DFT results

Formula  Space group  Case  Theory  Remark  Result  experiment
double perovskite strontium aluminum tantalate  Fm-3m  +3% biaxial strain in the (110) plane  rSCAN  -  computed bandgap energy 3.86 eV  -
ordered Zr0.5Ti0.5  P-6m2  3 + 3 superlattice  PBEsol  -  volume 19.6 A^3/atom  -
MgLi2SnTe4  I-4  -  PBEsol  -  density 4.303 g/cc; avg. NN distance rNN 2.730 Å; a-axis lattice constant 6.439 Å; lattice parameter c 12.42 Å; ⟨dNN⟩ (Li site, 4-fold coordination) 2.740 Å  -
LaPd2Ti2  Fmmm  -  TPSS  -  average DOS within approximately ±0.4 eV of the Fermi level 1.100 states/eV per atom  -
K6Zn3O  C2/m  -  PBEsol  -  average DOS within approximately ±0.2 eV of the Fermi level 0.441 states/eV per atom  -
Br6STl2  Fm-3m  -  optPBE-vdW  -  volume 31.4 A^3/atom  -
MoO6RbSe  P312  -  r2SCAN-L  doubtful: a missing or small moment may come from starting with too little spin, or none  average DOS within approximately ±0.2 eV of the Fermi level 0.200 states/eV per atom  -
monoclinic BaBiO3  C2/m  -  MS-PBEl  -  volume 17.0 A^3/atom  volume = 16.51 Å³/atom (diffraction)
BiOSe  I4/mmm  at 2 GPa  MACE-MPA-0 (machine-learned potential)  -  volume 20.7 A^3/atom  -
InSSc2  R-3m  -  optB88-vdW  -  average DOS within approximately ±0.2 eV of the Fermi level 0.529 states/eV per atom; ⟨vF⟩ 3.994 10⁵ m/s  -
wurtzite BeO  P63mc  -  PBE0  -  computed bandgap energy 10.28 eV  band gap = 10.6 eV (wurtzite)
AsSbSr  P3m1  -  TASK  -  average DOS within approximately ±0.2 eV of the Fermi level 0.180 states/eV per atom  -
CuIrZr4  Cmmm  -  HSE06  without LO-TO splitting  top zone-centre optical mode 236 cm-1  -
InIr2Zr  Pmmm  -  r2SCAN+SOC  -  average DOS within approximately ±0.2 eV of the Fermi level 0.262 states/eV per atom; ⟨vF⟩ 7.024 10⁵ m/s  -
scheelite-type zirconium(IV) silicate  -  at 15 GPa  r2SCAN  -  lowest optical-branch frequency at the BZ center (negative for an imaginary mode) 214.8 cm-1; mean high-frequency relative permittivity 4.190; directionally averaged long-wavelength refractive index 2.047; linear birefringence (e-ray index minus o-ray index) -0.002  ZrSiO4 (phase not stated) at ambient pressure: electronic permittivity = 3.8 (refractive index squared); ZrSiO4 (zircon, I41/amd) at ambient pressure: refractive index = 1.925 (at 589 nm), size of the birefringence = 0.059 (at 589 nm)
ordered Mg0.75Cd0.25S  P-43m  -2.25% uniaxial strain along [001]  HSEsol  -  computed bandgap energy 3.68 eV  -
CdCu2S4Ti  I-42m  -0.5% uniaxial strain along [100]  r2SCAN  -  computed Eg (direct) 0.998 eV  -
C5MoSi3Ti  P3m1  +2% biaxial strain in the (0001) plane  vdW-DF3-opt2  -  computed bandgap energy 0.00 eV  -
GaB2NAs2  P3m1  -  PET-OMAD-S (machine-learned potential)  -  elastic stiffness coefficient c44 75.43 GPa; Hill-averaged Poisson ratio 0.212; vL (polycrystal) 6.925 km/s; S-wave velocity of the polycrystalline material 4.188 km/s; Debye temperature (elastic) 585.7 K  -
FeTaO4  I-4m2  -1.2% biaxial strain in the (001) plane  r2SCAN  -  volume 12.2 A^3/atom  -
BaCuZn2  R-3m  -  r2SCAN  -  lowest optical-branch frequency at the BZ center (negative for an imaginary mode) 52.31 cm-1  -
GaRhSr  P4/nmm  -  r2SCAN  -  formation energy from the elements -0.70 eV/atom  -
nickel monosilicide  Pmmn  +3% shear strain between [010] and [100]  SCAN  -  average DOS within approximately ±0.2 eV of the Fermi level 0.258 states/eV per atom; ⟨vF⟩ 6.033 10⁵ m/s; strain energy 4.092 meV per atom; shear stress component 3.908 GPa  -
AlPtSr2  R3m  -1% uniaxial strain along [11-20]  r2SCAN  -  average DOS within approximately ±0.2 eV of the Fermi level 0.766 states/eV per atom; ⟨vF⟩ 4.512 10⁵ m/s; strain energy 0.267 meV per atom; uniaxial stress (+ tensile, − compressive) -0.159 GPa  -
WC-type tantalum(IV) carbide  P-6m2  +2.25% shear strain between [11-20] and [1-100]  rSCAN  -  computed bandgap energy 0.00 eV  -
hexagonal-diamond germanium  -  -  MACE-MPA-0 (machine-learned potential)  without LO-TO splitting  top zone-centre optical mode 275 cm-1  highest zone-centre phonon = 299 cm⁻¹ (4-layer polytype, powder, Raman)
Br2CaF4SbTl  C2  -  PBEsol  -  volume 24.2 A^3/atom  -
BiFTe  P6_3mc  +2% biaxial strain in the (0001) plane  PBE0-1/3+SOC  -  volume 29.1 A^3/atom  -
C2SiTi  P-4m2  -  r2SCAN  -  computed Eg (direct) 0.817 eV  -
PdSn2  Fm-3m  -  r2SCAN+rVV10  -  average DOS within approximately ±0.2 eV of the Fermi level 0.355 states/eV per atom; ⟨vF⟩ 10.29 10⁵ m/s  -
GaGe2P  I-42d  -  HSE06  -  computed Eg (direct) 1.210 eV; directional harmonic mean hole mass ⟨1/mh*⟩⁻¹ 0.153 m_e  -
ordered Hf0.25Zr1.75Si  Amm2  -  r2SCAN  -  average DOS within approximately ±0.4 eV of the Fermi level 0.484 states/eV per atom; max. Γ phonon freq. (computed cell) 338.6 cm-1; mixing energy relative to Hf2Si and Zr2Si in the I4/mcm structure 1.447 meV per atom  -